r²SCAN+D4 run on Cd3O4Zn (space group P-43m), Mg atom occupying a Zn lattice site (Mg_Zn), 1 out of 4 (remark: doubtful: it includes the strain energy of another functional's geometry) finished: substitution energy = -2.60 eV
DFT-r2SCAN run on GeNiPdSi(100) surface (space group Pmn2_1), t_film = 6.8 Å finished: WF = 4.63 eV
PET-MAD-S 1.6 (machine-learned potential) run on InGaAl2Se6 (space group P1), neutral Se vacancy (site 5 of 6), 30-atom cell, from the pure elements finished: defect formation enthalpy ΔH_f = 4.03 eV
DFT-PBE run on Ba2TiMnSb4 (space group I-4m2) (remark: doubtful) finished: V/N = 30.8 Å3/atom
rSCAN run on CdHgTe2(11-20) surface (space group R3m), t_film = 7.1 Å finished: electron affinity = 4.14 eV
PET-OMat-S (machine-learned potential) run on Ge2PdPt3Si2 (space group Pm) finished: G_Hill = 52.46 GPa, polycrystalline Young's modulus (Hill) = 140.9 GPa, Γ-point frequency of the computational cell's topmost phonon branch = 368.1 cm-1, energy relative to the composition-weighted average of Pt2GeSi and Pd2GeSi in their Pm forms = -0.953 meV atom⁻¹
SevenNet-l3i5+D3(BJ) (machine-learned potential) run on Ga2SeS (space group C2/m) finished: V/N = 23.1 Å3/atom
revPBE run on Ag (metallic silver), (111) surface, t_film = 4.8 Å finished: WF = 4.39 eV; vs lab value: work function 4.6 eV (fcc, (111) face, 300 K, UPS secondary electron cutoff)